According to DFT-PBEsol, Pb2BiNbO6 (P4/mmm, tetragonal) has a density of states within about 0.2 eV of the Fermi level of 0.207 states/eV per atom.

According to DFT-PBE, HfTi2MoN4 (P3m1, trigonal) (at 3 GPa) has a density of states within about 0.2 eV of the Fermi level of 0.581 states/eV per atom.

According to revPBE, PVC2 (P6_3mc, hexagonal) has a density of states within about 0.2 eV of the Fermi level of 0.653 states/eV per atom.

At the DFT-PBEsol level, MnFe (P4/mmm, tetragonal) (remark: doubtful) shows a density of states within about 0.2 eV of the Fermi level of 1.460 states/eV per atom, a mean Fermi velocity of 3.315 10⁵ m/s, a Drude plasma energy (mean over directions) of 7.052 eV, a Drude plasma energy (in the basal plane) of 7.059 eV, a Drude plasma energy (along c) of 7.037 eV and a resistivity times mean free path, ρλ (mean over directions) of 4.292 10⁻¹⁶ Ω m².

According to revPBE, FeCoNi2 (Pmmm) (-3% biaxial strain in the (001) plane) has a density of states within about 0.2 eV of the Fermi level of 0.819 states/eV per atom, a mean Fermi velocity of 2.847 10⁵ m/s, a spin polarisation near the Fermi level of -64.08 % and a largest spin moment on one atom of 2.618 μB.

At the DFT-r2SCAN level, WMo2 (Fmmm, orthorhombic) (ε_[001] = -1%, uniaxial) shows a density of states within about 0.2 eV of the Fermi level of 0.483 states/eV per atom and a mean Fermi velocity of 8.206 10⁵ m/s.

At the DFT-PBE level, ordered Zr0.5Ti0.5N (R-3m, rhombohedral) (lattice parameters set to ZrMoN2 values) shows a density of states within about 0.2 eV of the Fermi level of 0.419 states/eV per atom and a mean Fermi velocity of 6.353 10⁵ m/s.

At the DFT-PBE level, Ru2AsSi (Fm-3m, cubic) (remark: doubtful) shows a density of states within about 0.2 eV of the Fermi level of 0.592 states/eV per atom and a mean Fermi velocity of 4.848 10⁵ m/s.

According to DFT-PBE, Ta2WMo2 (Fmmm, orthorhombic) has a density of states within about 0.2 eV of the Fermi level of 0.553 states/eV per atom.

At the rev-vdW-DF2 level, Al2Se2Te (R3m, rhombohedral) shows a density of states within about 0.2 eV of the Fermi level of 0.212 states/eV per atom.

According to SCAN, PtTaRu2 (Fm-3m, cubic) (lattice parameters set to TiTaRu2 values) has a density of states within about 0.2 eV of the Fermi level of 1.175 states/eV per atom and a mean Fermi velocity of 3.063 10⁵ m/s.

In the lab, In (I4/mmm) at ambient pressure shows a plasma energy of 10.9 eV (unrestricted Drude plus two-Lorentz fit). At the DFT-PBE level, face-centered tetragonal In (at 3 GPa) shows a density of states within about 0.2 eV of the Fermi level of 0.447 states/eV per atom, a mean Fermi velocity of 15.10 10⁵ m/s, a Drude plasma energy (mean over directions) of 10.73 eV, a Drude plasma energy (in the basal plane) of 10.90 eV, a Drude plasma energy (along c) of 10.36 eV and a resistivity times mean free path, ρλ (mean over directions) of 6.941 10⁻¹⁶ Ω m².